Computed values

DFT (r2SCAN) run on C1 Cr1 N1 Ti1 [No. 8], at 4.5 GPa finished: net magnetization = 0.00 μB/atom
PBE+U run on Fe3 Mn2 O18 V4 [No. 2] finished: net magnetization = 0.07 μB/atom
LAK run on Ba3RuTi2O9 [P4/mmm] (remark: doubtful) finished: net magnetization = 0.14 μB/atom
PBE+U run on Bi1 O6 V1 W1 [No. 12] finished: net magnetization = 0.22 μB/atom
DFT-LDA run on Li1 Mn2 S4 [No. 141], on the lattice of LiMn2Se4 finished: net magnetization = 0.95 μB/atom
DFT (PBE) run on Heusler Ni₂MnSb finished: net magnetization = 0.96 μB/atom; vs experiment: saturation moment per atom = 0.925 μB (low-temperature magnetization)
DFT-LDA run on Mn1 S1 [No. 36], +1.5% uniaxial strain along [100] finished: net magnetization = 0.00 μB/atom
MS2 run on Ni1 O1, 2D sheet (remark: doubtful: the run may have ended in a false, metastable or unconverged electronic or spin state) finished: net magnetization = 0.54 μB/atom
DFT (r2SCAN) run on Co1 Fe1 [No. 38] finished: net magnetization = 2.29 μB/atom; vs experiment: Co1 Fe1 (ordered CsCl type, Pm-3m): saturation moment per atom = 2.5 μB (298 K, atomically ordered, approximate value)
DFT (PBE) run on RuCoCuAl3 [Amm2], +1.2% uniaxial strain along [100] finished: net magnetization = 0.09 μB/atom
PW91 run on MnPtPdNi [Pmmm], +5.4% shear strain between [001] and [100] finished: net magnetization = 1.24 μB/atom
DFT (PBE) run on Fe [Fm-3m] (remark: doubtful) finished: net magnetization = 0.00 μB/atom; vs experiment: Fe (phase not stated): saturation moment per atom = 2.22 μB (bulk crystalline)
WC run on Co1 Ir1 [No. 166] finished: net magnetization = 0.00 μB/atom
hybrid DFT (HSE06) run on LiMg6MnO8 [P4/mmm], +2% biaxial strain in the (100) plane finished: net magnetization = 0.25 μB/atom
PBE+U run on Li4 Mn3 O16 Ti5 [No. 8] finished: net magnetization = 0.18 μB/atom
DFT-LDA run on ThCr2Si2-type BaCo₂As₂, spins ferromagnetic finished: net magnetization = 0.19 μB/atom
DFT (r2SCAN) run on As2 Co1 Mn1 Sb2 [No. 6], at 12 GPa finished: net magnetization = 0.31 μB/atom
DFT (PBE) run on Sn2HfRuO6 [Fm-3m] finished: net magnetization = 0.20 μB/atom
vdW-DF-cx run on Ag1 Cu1 In1 Ni1 [No. 47], on the lattice of PtAgCuIn finished: net magnetization = 0.00 μB/atom
DFT (PBEsol) run on O8 Ti1 V3 [No. 10] finished: net magnetization = 0.25 μB/atom
WC run on PtNi3 [Pmmm], +1.6% uniaxial strain along [010] finished: net magnetization = 0.58 μB/atom; vs experiment: unstrained Ni0.75Pt0.25 (alloy): saturation moment per atom = 0.44 μB
DFT (r2SCAN) run on Au1 Ni7 [No. 225], on the lattice of CuNi7 finished: net magnetization = 0.60 μB/atom
DFT (PBEsol) run on Mn1 Ni1 Te4 Zn2 [No. 25], +2% biaxial strain in the (001) plane, other dimensions held (remark: doubtful: the k-mesh, or the interpolation on it, may be too coarse) finished: net magnetization = 0.41 μB/atom
MS2 run on B12 Gd1 [No. 225] finished: net magnetization = 0.53 μB/atom